Computed values

Within hybrid DFT (HSE06), Pt substituting for Pd in CaPd2NiGa4 (R-3m) (1 in 8) is found to have a N(E) within ~0.4 eV of E_F of 0.308 states/eV per atom.
VCoSi(11-20) surface (#186) (film 3.9 angstroms in thickness) was studied in DFT (r2SCAN), where its work function equals 4.73 eV.
Within DFT (PBEsol), the (010) surface of MnPt6Zn5 (Cmmm) (12.0 Å film) (remark: not the ground state) is found to have a surface energy σ of 1.86 J/m^2.
Within SevenNet-l3i5 (machine-learned potential), O-site As (As_O) (site 1 of 4) in ordered Cd0.25Zn0.75O (#4) (sublattice concentration 1/16) is found to have a substitution energy of 4.25 eV.
Within r²SCAN+SOC, neutral Y on the vanadium site (Y_V) in Y2VIr3 (#166) (24-atom supercell, elemental reference states) (remark: doubtful: it includes the strain energy of another functional's geometry) is found to have a formation enthalpy of 1.25 eV.
Within hybrid DFT (HSE06), a (001)-oriented slab of Sr2Pd (~10 Å thick, outermost Sr replaced by Ca) (remark: doubtful: this k-mesh is coarse for a metal) is found to have a work function of 2.58 eV.
Sn-site Li (Li_Sn) in 2H-SnS2 (sublattice concentration 1/9) was studied in r²SCAN+D3(BJ) (remark: doubtful: the moment doesn't fit the electron count, so bands are partly filled on this k-mesh), where its total spin magnetic moment of the cell equals 1.551 μ_B and its maximum spin magnetic moment on a single atom equals 0.207 μ_B.
orthorhombic CuGeO3 (Pmma) was studied in rev-vdW-DF2, where its atomic volume equals 12.1 Å3/atom. In experiments on it, the volume is 11.95 Å³/atom (diffraction).
Within DFT (LDA), FePdP(100) surface (#129) (film 10.8 angstroms in thickness) (remark: doubtful) is found to have a work function of 5.12 eV.
Be3HgTeS3 (R3m) was studied in MACE-MPA-0 (machine-learned potential), where its shear modulus (VRH average) equals 30.59 GPa, its aggregate Young's modulus Y (VRH) equals 78.97 GPa, its maximum zone-centre phonon frequency ω_max of the modelled cell equals 511.8 cm-1, its ΔH_mix relative to Be3HgTe4 (P-43m) and Be3HgS4 (P-43m) equals 78.88 meV/atom, its Poisson's ratio (Hill) equals 0.290 and its v_L (polycrystal) equals 4.625 km/s.
Substitutional Zn (Zn_Au) in bcc Au (sublattice concentration 1/54) was studied in PET-OMAD-S (machine-learned potential), where its substitution energy equals -0.53 eV.
Within DFT (r2SCAN), BaRuZnP(100) surface (#129) (film 7.9 angstroms in thickness) is found to have a surface energy σ of 0.79 J/m^2.
Within DFT (r2SCAN), neutral Ni on the Al site (Ni_Al) (next to 6 Al, 4 Co, 2 Ni and 2 Ru) in Ru2Co3NiAl6 (#47) (24-atom supercell) (remark: doubtful) is found to have a mean radial displacement of the defect's first coordination shell (positive outward) of -0.013 angstrom and a maximum atomic displacement in the host lattice of 0.038 angstrom.
HfZrCTe(11-20) surface (#164) (film 8.7 angstroms in thickness) was studied in hybrid DFT (HSE06) (remark: doubtful: it includes the strain energy of another functional's geometry), where its surface energy σ equals 1.72 J/m^2.
Al-site Zn (Zn_Al) in Pt2CuAl (#123) (sublattice concentration 1/8) was studied in PET-OMAD-S (machine-learned potential), where its substitution energy equals 1.16 eV.
Within hybrid DFT (HSE06), HfNbAg2Ge4 (#74) is found to have a theoretical electronic band gap of 0.00 eV.
Zn-site Al (Al_Zn) (site 2 of 2) in ordered Mg0.125Zn0.875O (#119) (sublattice concentration 1/14) was studied in DFT (PBEsol), where its reflectance at 589 nm equals 6.233 %, its refractive index n (λ = 589 nm) equals 1.665, its extinction coefficient at 589 nm equals 0.027, its refractive index n (λ = 193 nm) equals 2.020 and its extinction coefficient at 193 nm equals 0.566.
BiMnO3(100) surface (#62) (film 11.2 angstroms in thickness) was studied in hybrid DFT (HSE06), where its EA equals 4.33 eV.
Ba2CaNbO6 (C2/m) was studied in MACE-MPA-0 (machine-learned potential), where its atomic volume equals 15.9 Å3/atom.
The (110) surface of ScNi (Pm-3m) (4.4 Å film) was studied in hybrid DFT (HSE06), where its theoretical electronic band gap equals 0.00 eV.
A neutral S interstitial (S_i) in Cd6SSe2Te3 (#25) (24-atom supercell) was studied in GW (G0W0 from r²SCAN), where its theoretical widest band gap in the vicinity of the Fermi level equals 1.579 eV and its theoretical HOMO-LUMO gap equals 1.579 eV.
Within HSE12, MgCd3Zn2S6(10-10) surface (#157) (film 12.0 angstroms in thickness) is found to have a theoretical electronic band gap of 3.48 eV.
Within hybrid DFT (HSE06), BaAg2SiS2Te2 (#5) is found to have a formation energy of -0.83 eV atom⁻¹.
Within rSCAN, HfZr2SiC4 (#156) is found to have a theoretical widest band gap in the vicinity of the Fermi level of 0.969 eV and a theoretical HOMO-LUMO gap of 0.969 eV.